{"formula": "S4Sn2Te2Zr", "sg": "P3m1", "xc": "rVV10", "V/N [Å^3/atom]": 26.4}
{"formula": "CF5NS2", "sg": "P-1", "xc": "rVV10", "V/N [Å^3/atom]": 14.7, "measured": "volume = 15.72 Å³/atom (diffraction)"}
{"formula": "O4ScTa", "sg": "Pnc2", "xc": "r2SCAN", "V/N [Å^3/atom]": 11.6}
{"formula": "InO", "sg": "Immm", "xc": "PET-OMat-S (machine-learned potential)", "V/N [Å^3/atom]": 19.0}
{"formula": "As4BeCdSn2", "sg": "I-4", "xc": "r2SCAN+rVV10+SOC", "V/N [Å^3/atom]": 24.8}
{"formula": "GaAlAsSb", "sg": "P3m1", "case": "at 4 GPa", "xc": "PBEsol", "V/N [Å^3/atom]": 24.2}
{"formula": "SSeTeZn3", "sg": "Cm", "xc": "PBEsol", "V/N [Å^3/atom]": 22.9}
{"formula": "AgBr2I2In", "sg": "P1", "xc": "PBEsol", "V/N [Å^3/atom]": 37.5}
{"formula": "AlFeMnW", "sg": "F-43m", "xc": "MACE-MPA-0 (machine-learned potential)", "V/N [Å^3/atom]": 12.7}
{"formula": "K2NiF4-type Ca2O4Si", "sg": "I4/mmm", "case": "[110] axis strained uniaxially by +2.4%", "xc": "r2SCAN", "V/N [Å^3/atom]": 10.7, "measured": "unstrained Ca2O4Si (P21/c): volume = 12.33 Å³/atom (diffraction)"}
{"formula": "F2O6P2Ti", "sg": "P-3m1", "case": "(0001) in-plane biaxial strain of -1.5%", "xc": "r2SCAN+D3(BJ)", "V/N [Å^3/atom]": 12.5}
{"formula": "GeLi2Se4Sn", "sg": "Cm", "xc": "SevenNet-l3i5 (machine-learned potential)", "V/N [Å^3/atom]": 26.0}
{"formula": "TlSe-type In0.5Ga0.5Se", "sg": "I4/mcm", "xc": "PBEsol", "V/N [Å^3/atom]": 24.8}
{"formula": "8H-CSi", "case": "[1-100] axis strained uniaxially by +3%", "xc": "r2SCAN", "V/N [Å^3/atom]": 10.6, "measured": "unstrained CSi (8-layer polytype, P63mc): volume = 10.34 Å³/atom (diffraction)"}
{"formula": "COZr2", "sg": "R-3m", "case": "[0001] axis strained uniaxially by +0.5%", "xc": "PBEsol", "V/N [Å^3/atom]": 12.4}
{"formula": "Rb2NaInBr4", "sg": "P2/m", "xc": "MACE-MPA-0 (machine-learned potential)", "V/N [Å^3/atom]": 38.2}
{"formula": "Ge4MoZr", "sg": "Cmmm", "xc": "PBEsol", "V/N [Å^3/atom]": 16.2}
{"formula": "CdMg2S4Zn", "sg": "I-42m", "xc": "r2SCAN", "V/N [Å^3/atom]": 22.5}
{"formula": "AgCsF4Rb2", "sg": "Imm2", "xc": "r2SCAN+D3(BJ)", "V/N [Å^3/atom]": 21.4}
{"formula": "NbRuV2", "sg": "P4/mmm", "xc": "r2SCAN+SOC", "V/N [Å^3/atom]": 14.3}
{"formula": "Al2KNaSi2", "sg": "P4mm", "xc": "MACE-MPA-0 (machine-learned potential)", "V/N [Å^3/atom]": 22.9}
{"formula": "vacancy-ordered double perovskite Cl6Rb2Ti", "sg": "Fm-3m", "xc": "PBEsol", "V/N [Å^3/atom]": 27.0, "measured": "volume = 27.13 Å³/atom (diffraction)"}
{"formula": "ordered In0.5Ga0.5N", "sg": "P3m1", "xc": "vdW-DF-C09", "V/N [Å^3/atom]": 13.8}
{"formula": "ordered HgSe0.75S0.25", "sg": "Amm2", "case": "4 GPa", "xc": "vdW-DF-cx", "V/N [Å^3/atom]": 27.9}